Computed values

1. tetradymite-type Sb<sub>2</sub>SeTe<sub>2</sub>, under biaxial strain of +1% in the (0001) plane: LDA (remark: without LO-TO splitting) highest phonon wavenumber at q = 0 (without LO–TO splitting) 177 cm^-1; vs measured: unstrained Sb2SeTe2 (rhombohedral tetradymite-type, R-3m): highest zone-centre phonon 168 cm⁻¹ (300 K, polarised micro-Raman)
2. PbI<sub>2</sub>, isolated sheet: PET-OMat-S (machine-learned potential) (remark: without LO-TO splitting) highest phonon wavenumber at q = 0 (without LO–TO splitting) 115 cm^-1
3. orthorhombic ordered CdSe<sub>0.5</sub>Te<sub>0.5</sub> (Pmn2<sub>1</sub>): Stillinger-Weber (force field) (remark: without LO-TO splitting) highest phonon wavenumber at q = 0 (without LO–TO splitting) 246 cm^-1
4. hexagonal ordered W<sub>0.5</sub>Mo<sub>0.5</sub>O<sub>2</sub> (P-6m2), +1% [1-100] uniaxial strain: r2SCAN+rVV10 (remark: without LO-TO splitting) highest phonon wavenumber at q = 0 (without LO–TO splitting) 738 cm^-1